Computed values

According to PET-OMat-S (machine-learned potential), Ta2NbTi3C3 (P3m1, trigonal) (remark: without LO-TO splitting) has a maximum zone-center phonon frequency (no LO-TO splitting) of 613 cm⁻¹. Measurements on Al0.6Ga0.4N (alloy, wurtzite, P63mc) find a band gap of 4.72 eV (film, 295 K, optical transmission). According to HSE06 hybrid DFT, Ga2Al3N5 (I4/mmm) (+2.4% shear strain between [110] and [001]) has a theoretical electronic band gap of 3.33 eV. Experiment gives RuAl (Pm-3m) a formation enthalpy of -109 kJ/mol (calorimetry). At the DFT-LDA level, RuAl (P4/mmm, tetragonal) shows a formation energy from the elements of -0.65 eV/atom. According to PET-OMAD-S (machine-learned potential), Ti6PdSb2 (P-62m, hexagonal) has a minimum optical phonon frequency ω_min at the Γ point (imaginary modes negative) of 105.8 cm⁻¹. At the DFT (PBEsol) level, Mn8FeCoGa2 (P-1, triclinic) (remark: doubtful) shows an average distance between Co and its 12 nearest neighbours of 2.483 angstrom. According to DFT (PBEsol), AgCuGa2O4 (P-6m2) has a minimum optical phonon frequency ω_min at the Γ point (imaginary modes negative) of 46.86 cm⁻¹. According to PET-OMat-S (machine-learned potential), V2ZnN (R-3m) has a bulk modulus of 140 GPa. According to r2SCAN meta-GGA, Co6Zn3Si2Ge (Cmmm) (+1% biaxial strain in the (001) plane) has a lattice parameter a of 3.951 angstrom, a lattice parameter b of 11.88 angstrom, a unit-cell parameter c of 5.670 angstrom, a density of 8.472 g/cc, a mean nearest-neighbor separation of 2.379 angstrom and a min. Co–1NN distance of 2.328 angstrom. At the HSE06 hybrid DFT level, Pb3SiO8 (R-3) (remark: doubtful: it includes the strain energy of another functional's geometry) shows a formation energy from the elements of -1.07 eV/atom. At the r2SCAN meta-GGA level, MgCdZnS3 (P3m1, trigonal) (-2.4% (0001) biaxial strain) shows an out-of-plane strain ε_⊥ for the (0001) orientation of 1.827 %. According to r2SCAN meta-GGA, chalcopyrite CuBSe2 (+1.5% biaxial strain in (001), no Poisson relaxation) has a strain-induced change in total energy of 4.997 meV/atom and a mean in-plane stress (negative in compression) of 3.051 GPa. At the r2SCAN meta-GGA level, B3N2P (C222, orthorhombic) shows a hole conductivity effective mass (directional harmonic mean) of 0.383 m_0. At the DFT (PBEsol) level, Cu3SbTe2S2 (Cmm2, orthorhombic) shows a V/N of 22.9 A^3/atom. According to r2SCAN meta-GGA, Nb2PtNi (I4/mmm, tetragonal) has a formation energy from the elements of -0.43 eV/atom. At the DFT-LDA level, Cu3Ga2Al (P4/mmm, tetragonal) shows a density of states within about 0.2 eV of the Fermi energy of 0.250 states/eV per atom. At the HSE06 hybrid DFT level, ordered Cd0.2Zn0.8S0.2Te0.8 (I-4, tetragonal) shows a formation energy from the elements of -0.65 eV/atom. In the lab, SiP (Cmc21) shows a formation enthalpy of -15 kcal/mol. At the DFT-LDA level, SiP (R-3m, rhombohedral) shows a formation energy from the elements of -0.13 eV/atom. According to HSE06 hybrid DFT, AgRu7 (P4/mmm) has a V/N of 13.8 A^3/atom. According to DFT (PBEsol), Co5Ni (P4/mmm, tetragonal) has a formation energy from the elements of 0.01 eV/atom. According to SCAN, B2CS (I-42d, tetragonal) has a V/N of 8.8 A^3/atom. According to r2SCAN meta-GGA, CuAlSTe (Cc, monoclinic) (+1% (001) biaxial strain) has a minimum optical phonon frequency ω_min at the Γ point (imaginary modes negative) of 71.79 cm⁻¹, a mean clamped-ion dielectric constant of 7.471 and a long-wavelength index of refraction (isotropic average) of 2.733. At the optB88-vdW level, Sb2Se2Te (R3m, rhombohedral) shows a formation energy from the elements of -0.24 eV/atom. According to RS-DDH, low-pressure Mg3BN3 (+1% (11-20) biaxial strain) has a theoretical electronic band gap of 3.24 eV. At the r2SCAN meta-GGA level, ordered Ba0.5Sr0.5LuSe3 (Cm, monoclinic) (with the lattice vectors of BaSrSc2Se6) (remark: without LO-TO splitting) shows a maximum zone-center phonon frequency (no LO-TO splitting) of 227 cm⁻¹. When unstrained Ti (P63/mmc) is measured, the volume is 17.66 Å³/atom (diffraction). At the MS-PBEl level, hexagonal close-packed Ti (-1% uniaxial deformation along [0001]) shows a V/N of 17.3 A^3/atom. According to PET-MAD-S 1.6 (machine-learned potential), Sc2Pd2LiAu (Amm2) (remark: without LO-TO splitting) has a maximum zone-center phonon frequency (no LO-TO splitting) of 418 cm⁻¹. According to HSE06+D3(BJ), PtSe2Cl6 (P-1, triclinic) has a theoretical electronic band gap of 2.99 eV. Experimentally, unstrained Ge (Fd-3m) has a volume of 22.64 Å³/atom (298 K, diffraction). At the DFT (PBEsol) level, 4H-Ge (P6_3/mmc, hexagonal) (-1.6% uniaxial deformation along [11-20]) shows a V/N of 22.8 A^3/atom. According to OFR2, ScTiIrGa (P4mm, tetragonal) has a V/N of 16.3 A^3/atom. At the r2SCAN+rVV10 level, KHSe (I4mm, tetragonal) shows an electron band mass of 0.40 m_0. At the SevenNet-l3i5 (machine-learned potential) level, half-Heusler LiZnAs (+2% uniaxial deformation along [110]) shows a V/N of 18.0 A^3/atom. At the HSE06 hybrid DFT level, ordered Sc0.4In0.2Al0.4N (C2/m, monoclinic) shows a formation energy from the elements of -1.19 eV/atom.